MgCd3(SeO3)4 (P-1): calculated and measured properties

Volume. Calculations give 14.73 Å³/atom with r2SCAN. In the lab it is 14.72 Å³/atom (298 K, diffraction).